Calculated properties

In experiments on RuSb2 (Pnnm), a = 5.951, b = 6.674, c = 3.179 Å (diffraction, on the paper's own axes).
Task: estimate the SCAN result for marcasite-type RuSb2.
Answer: lattice constant a 5.943 Å, lattice constant b 6.674 Å and lattice constant c 3.203 Å